DFT results

| Crystal | Symmetry | Case | Method | Remark | Result | experiment |
|---|---|---|---|---|---|---|
| Au3PS3 | No. 161 | neutral S-on-P antisite, 28-atom cell | DFT-PBEsol | - | mean outward shift of the defect site's first shell of neighbours 0.134 Å; largest shift of a host atom 0.427 Å | - |
| zinc-blende GaP (110) surface | No. 216 | 5.8 Å film | DFT-PBEsol | - | ionization potential 5.38 eV | ionisation energy 6.01 eV ((110) face) |
| Si2N2O | Cmc21 | (110) surface, 14.2 Å film | PBE+D3(BJ) | - | electron affinity 2.97 eV | - |
| Ge3Si5 | R3m | neutral Ge vacancy (site 1 of 3), 32-atom cell | TASK | - | theoretical gap between filled and empty levels 0.000 eV | - |
| HfTaSi2 | R-3m | neutral Si interstitial, 28-atom cell, from the pure elements | DFT-PBE | doubtful: it includes the strain energy of another functional's geometry | formation energy 1.94 eV | - |
| SnMoSSe3 | No. 8 | freestanding sheet, 1 layer | PBE+D3(BJ) | - | mean distance to the nearest neighbour 2.530 Å; height between the outermost atoms 3.361 Å; lattice constant a 6.700 Å; lattice constant b 13.05 Å | - |
| AgReO4 | I41/a | (001) surface, 8.7 Å film | DFT (r2SCAN) | - | ionization potential 7.41 eV | - |
| Al2Ga2PAs3 | Amm2 | - | DFT-PBEsol | - | energy of mixing from Ga4PAs3 and Al4PAs3 in the Amm2 structure 4.268 meV/atom | - |
| PtPdTe2S2 | No. 6 | - | DFT (LDA) | - | density of states within about 0.4 eV of the Fermi level 0.369 states/eV per atom | - |
| Sn2GeSi21 | Cm | - | PET-OMat-S (machine-learned potential) | - | bulk modulus 79 GPa | - |
| fcc Co (111) surface | - | 4.0 Å film | DFT-PBEsol | - | work function 5.16 eV | Co (fcc, Fm-3m): work function 5 eV |
| InGaZnO4 (11-20) surface | No. 160 | 8.3 Å film | PBE+D3(BJ) | doubtful: it includes the strain energy of another functional's geometry | surface energy 1.26 J/m² | - |
| Nb2Cr2CN | No. 11 | - | DFT (LDA) | - | density of states within about 0.4 eV of the Fermi level 0.449 states/eV per atom | - |
| AgCu3Cl2Br2 | No. 6 | substitutional Te impurity at the Br site (next to 4 Cu), 12.5% Te | DFT-PBEsol | - | lattice constant a 6.544 Å; lattice constant b 3.894 Å; lattice constant c 6.882 Å; mean distance from the doped site to its 4 nearest neighbours 2.450 Å; change in volume per atom 0.990 % | - |
| Sn3PtSe7S | No. 8 | - | DFT (r2SCAN) | doubtful: it includes the strain energy of another functional's geometry | energy of mixing from Sn3PtS8 and Sn3PtSe8 in the R-3m structure 4.179 meV/atom | - |
| Mg2CdZnO4 | No. 166 | - | SevenNet-0 (machine-learned potential) | - | lowest optical phonon at the zone centre (negative if imaginary) 81.72 cm⁻¹ | - |
| CoNiSi2 | P21 | (001) surface, 8.8 Å film | SevenNet-0 (machine-learned potential) | - | surface energy 0.93 J/m² | - |
| Hf2CSn MAX phase | No. 194 | substitutional Pb impurity at the Sn site, 25% Pb | DFT-PBE | - | density of states within about 0.4 eV of the Fermi level 0.368 states/eV per atom | - |
| SnGeBi3SbSe8 | - | sheet | DFT (r2SCAN) | doubtful | ionization potential 5.73 eV | - |
| TaNb2P3 | C2 | - | PET-OMAD-S+D3(BJ) (machine-learned potential) | - | formation energy -1.13 eV per atom | - |
| ordered Hf0.5Zr0.5O2 (110) surface | No. 88 | 7.1 Å film | DFT-PBEsol | - | ionization potential 5.83 eV | - |
| ordered Sc0.25Al0.75N | No. 221 | - | DFT (r2SCAN) | - | highest zone-centre vibration of the computed cell 733.1 cm⁻¹; energy of mixing from ScN and AlN in the Fm-3m structure 192.8 meV/atom | - |
| 4H-SiC (10-10) surface | No. 186 | 10.7 Å film, hydrogen-capped | SCAN | - | electron affinity 2.26 eV | - |
| K4IrO4 | No. 87 | neutral missing O atom, 36-atom cell | r2SCAN+D3(BJ) | - | net spin moment of the cell 8 μB; largest spin moment on one atom 1.079 μB | - |